Computed values

Ga1 Li3 O5 Si1 in No. 33
functional: HSE06
remark: without LO-TO splitting
highest Γ-point phonon frequency: 1053 cm-1

ThCr2Si2-type BaCo2As2 in I4/mmm
functional: r2SCAN
calculated density: 6.81 g/cc
E_compound − E_competing phases: -16 meV per atom
energy of cohesion: 4.08 eV/atom
electronic density of states at the Fermi level N(E_F): 0.59 per eV per atom

In3 Mg2 Y1(110) surface in No. 65
functional: r2SCAN
workfunction: 3.96 eV

triclinic Ag2Mo2O7
functional: r2SCAN
calculated electronic band gap: 2.01 eV
measured: band gap = 2.63 eV (diffuse reflectance)

Au3 Ge1 Na2 in No. 166
functional: r2SCAN
formation energy from the elements: -0.33 eV/atom

Co4 Fe2 Ga1 Si1(01-18) surface in No. 166
functional: r2SCAN
surface energy: 2.38 J/m^2

Ba1 Ge2 Pd1 in No. 63
functional: r2SCAN
cell volume per atom: 23.6 Å³ per atom

Al4 As1 Fe9 La6 in No. 140
functional: r2SCAN+DMFT at 600 K with no U on the anions and a fixed double counting, paramagnetic, from the conductivity under 0.5 eV
DMFT plasma frequency from the optical conductivity below 0.5 eV: 3.82 eV

Eu1 Li1 Sn1 in No. 187
functional: r2SCAN
absolute ratio of negative- to positive-Grüneisen mode contributions to thermal expansion at 300 K, calculated with r²SCAN: 1 %
α_V/3 at 300 K (r2SCAN, full QHA): 18.8 ×10⁻⁶ K⁻¹
Young's modulus × (r2SCAN average linear CTE at 300 K)²: 20.3 J/(m³ K²)

F5 Li1 Tl4 in No. 2
functional: r2SCAN+rVV10
cell volume per atom: 19.4 Å³ per atom

π-Mg3FeAl9Si5
functional: r2SCAN
incompressibility: 91 GPa

Al5 Se8 in No. 216
functional: r2SCAN
elastic shear modulus: 14 GPa
Young's modulus (Y): 38 GPa